First-principles data

Q: What does MS0 give for Pt3Li2 (space group P-3m1)?
A: The atomic volume is 13.6 Å³/atom.

Task: estimate the r2SCAN result for ordered BaSe0.25Te0.75 (space group Cmmm) ((001) plane strained biaxially by +1.6%) (remark: without LO-TO splitting).
Answer: highest Γ-point phonon frequency 119 1/cm

Task: estimate the r2SCAN result for chalcostibite CuSbS2 (P = 8 GPa).
Answer: lattice parameter a 5.862 angstrom, cell parameter along the b axis 3.672 angstrom, unit-cell edge length c 13.93 angstrom, mass per unit volume 5.527 g/cm³, nearest-neighbor distance averaged over all atoms 2.275 angstrom and d_min(Cu–first shell) 2.206 angstrom
Experiment gives CuSbS2 (chalcostibite, Pnma) at ambient pressure a density of 5.01 g/cm³ (calculated from X-ray cell). Experiment gives CuSbS2 (orthorhombic chalcostibite, Pnma) a = 6.021, b = 3.802, c = 14.501 Å (powder XRD, on the paper's own axes).

Task: estimate the PBEsol+SOC result for CuIn2 (space group Fm-3m).
Answer: density of states within about 0.2 eV of the Fermi energy 0.345 states/eV per atom and mean magnitude of the group velocity on the Fermi surface 12.40 10⁵ m/s

Task: estimate the LDA result for Co2AlGe2 (space group P-3m1).
Answer: E_f -0.33 eV per atom

Task: estimate the r2SCAN result for ordered In1.5Ga0.5S1.5Se1.5 (space group R3) (-3% (0001) biaxial strain, out-of-plane dimension fixed).
Answer: lowest optical-branch frequency at the BZ center (negative for an imaginary mode) 52.43 1/cm

Q: What does r2SCAN give for Hf2NiAu (space group P4mm)?
A: The atomic volume is 17.6 Å³/atom.

Task: estimate the GW (G0W0 from PBE) result for HgSb2Se2Cl2 (space group C2/m) ((001) plane strained biaxially by +1.6%).
Answer: calculated energy band gap 1.52 eV

Q: What does BEEF-vdW give for ScHfTaO6 (space group P4_2nm) (remark: doubtful: it includes the strain energy of another functional's geometry)?
A: The E_f is -3.34 eV per atom.

Task: estimate the PBEsol result for Li2CaZnSb2 (space group P-4m2).
Answer: electron effective mass m* 0.11 m0

Task: estimate the MS-B86bl result for Ti2MoC (space group C2/m) (lattice fixed to that of Ti2NbC).
Answer: calculated energy band gap 0.00 eV

Task: estimate the r2SCAN result for In2Ga5Sb7 (space group R3m).
Answer: atomic volume 30.7 Å³/atom

Q: What does MACE-MPA-0 (machine-learned potential) give for Ga2In5As2Sb5 (space group R3m)?
A: The c44 is 17.14 GPa, the isotropic Poisson ratio (VRH) is 0.307, the calculated Vickers hardness (empirical relation) is 2.985 GPa, the polycrystalline longitudinal sound velocity is 3.634 km s⁻¹, the transverse wave speed c_T in a polycrystalline solid is 1.917 km s⁻¹ and the Θ_D (elastic) is 200.0 K.

Q: What does rVV10 give for SnGeSb2Te5 (space group R3m)?
A: The G_VRH is 13.41 GPa, the Young's modulus E in the Hill approximation is 35.21 GPa, the c11 is 58.96 GPa, the c12 is 24.20 GPa, the c13 is 20.17 GPa and the c33 is 40.49 GPa.

Q: What does r2SCAN give for Nb2Pt3 (space group Immm)?
A: The density of states within about 0.2 eV of the Fermi energy is 0.551 states/eV per atom.

Task: estimate the SevenNet-0+D3(BJ) (machine-learned potential) result for As2OS2 (space group P1).
Answer: E_f -0.50 eV per atom

Q: What does PBEsol give for Ca2MoCuN2 (space group Pmmm) (remark: doubtful: it relaxed to a cell whose proportions differ from the given one's by over 8%)?
A: The polycrystalline longitudinal sound velocity is 6.120 km s⁻¹, the transverse wave speed c_T in a polycrystalline solid is 3.445 km s⁻¹ and the Θ_D (elastic) is 453.0 K.

Q: What does DD-r2SCANH give for BaCd2O3 (space group P-3m1)?
A: The calculated lowest direct bandgap is 2.788 eV.

Q: What does r2SCAN+SOC give for Ta4MoPd (space group P4/mmm) (remark: doubtful: it includes the strain energy of another functional's geometry)?
A: The E_f is -0.14 eV per atom.

Task: estimate the LDA result for hexagonal InGaO3 (space group P63/mmc) (-1.5% uniaxial strain along [11-20]).
Answer: calculated lowest direct bandgap 1.845 eV
In the lab, unstrained InGaO3 (β-Ga2O3 type, C2/m) shows a band gap of 3.3 eV (approximate).

Q: What does PET-OMAD-S+D3(BJ) (machine-learned potential) give for MgGa2PbN4 (space group I-42m)?
A: The E_f is -0.32 eV per atom.

Task: estimate the PBEsol result for ScFeO3 (space group R-3c) (remark: doubtful).
Answer: atomic volume 9.3 Å³/atom

Q: What does r2SCAN give for Pd2HfGe2 (space group I4/mmm)?
A: The mass per unit volume is 10.63 g/cm³, the nearest-neighbor distance averaged over all atoms is 2.540 angstrom, the lattice parameter a is 3.979 angstrom, the unit-cell edge length c is 10.58 angstrom and the mean Pd-site bond distance (CN = 4) is 2.473 angstrom.

Q: What does PBEsol give for VGaRu2 (space group P4/mmm)?
A: The atomic volume is 13.2 Å³/atom.